Calculated properties

compound	symmetry	case	method	computed VBM–CBM gap [eV]	observed
HfSe2	I-42d	-	r2SCAN	2.16	HfSe2 (P-3m1): band gap 1.13 eV (n-type)
RbLi5O6	Imm2	-	HSE06	4.34	-
cubic Hf3N4	I-43d	-	MS1	1.22	band gap 1.8 eV (at an unstated temperature, by x-ray absorption and emission)
Sr3Ti2SnO9	P-3m1	-2.4% uniaxial strain along [11-20]	GW (G0W0@r²SCAN)	4.38	-
NbZrW	Imma	on the lattice of NbVW	PBEsol	0.00	-
SrLa2InN	P4/mmm	-	HISS	0.00	-
2H-WTe2	P63/mmc	+1.6% biaxial strain in the (0001) plane	evGW0@PBEsol	0.98	WTe2 (1T'): band gap 0.06 eV (monolayer, film, epitaxial, approximate, spin-orbit gap, STS and ARPES)
zinc-blende AlN	-	+3.38% shear strain between [110] and [001]	DD-r²SCANH	5.30	unstrained AlN (zincblende, F-43m): band gap 5.4 eV (indirect)
PbCl2F	I4/mmm	-	PBEsol	0.45	-
MoPt2-type WPt2	-	-1.5% uniaxial strain along [100]	HSE06	0.00	-
ordered NbSe0.75S0.25	P-6m2	at 15 GPa	HSE12s+SOC	0.00	-
MoNi3	Pm-3n	-	HISS	0.00	-
FeSi-type RuSi	P2_13	+0.5% uniaxial strain along [110]	TPSSh	0.68	unstrained RuSi (P213): band gap 0.31 eV (activated resistivity)
ordered Zr2NTe0.5Se0.5	P-6m2	-	HISS	0.00	-
YAgCuIn	Imm2	-	HSE12s	0.00	-
ZnAl2GeN4	I-42m	-	N12	3.17	-
TiNi2Si2	Fmmm	-	LDA	0.00	-
BaSiF6	R-3m	+2% uniaxial strain along [0001]	HSE06	9.93	-
LaAlSn	P-6m2	-	LDA	0.00	-
Ag2CdGeS4	I-4	on the lattice of Ag2ZnGeS4	HSE06	2.10	unstrained Ag2CdGeS4 (Pna21): band gap 2.32 eV (UV/vis/NIR diffuse reflectance)
ordered In0.75Ga0.25Se0.5S0.5	R3m	-	r²SCAN+rVV10	1.09	-
cristobalite-type AlPO4	I-4	+1.5% uniaxial strain along [100]	PBEsol	5.69	unstrained AlPO4 (phase not stated): optical gap 8.1 eV
ordered Hf0.5Ti0.5B2	P6/mmm	-	HSE06	0.00	-
LiSnN	P6_3mc	on the lattice of LiGeN	HSE06	0.83	-
Ca2HgF6	Immm	-1.2% biaxial strain in the (001) plane	GLLB-SC	5.88	-
Pb3O4	Pbam	+3% uniaxial strain along [010]	HSE06	1.85	unstrained Pb3O4 (red lead, P42/mbc): band gap 2.25 eV
MgYLu2O	P4/mmm	-	r2SCAN	0.00	-
ordered Ta0.8Nb0.2W	P4/mmm	-	HISS+SOC	0.00	-
Si2C3	I-4m2	at 10 GPa	r2SCAN	1.44	-
ordered Mo0.5W0.5N2	Pmm2	-	HSE06	1.44	-
Ag3Sn	P63/mmc	-	r2SCAN	0.00	Ag3Sn (Pmmn): band gap 0 eV (a metal, no gap)
ordered Mg0.4Cd0.6S0.2Se0.8	R3m	-0.75% biaxial strain in the (0001) plane	r2SCAN	1.59	-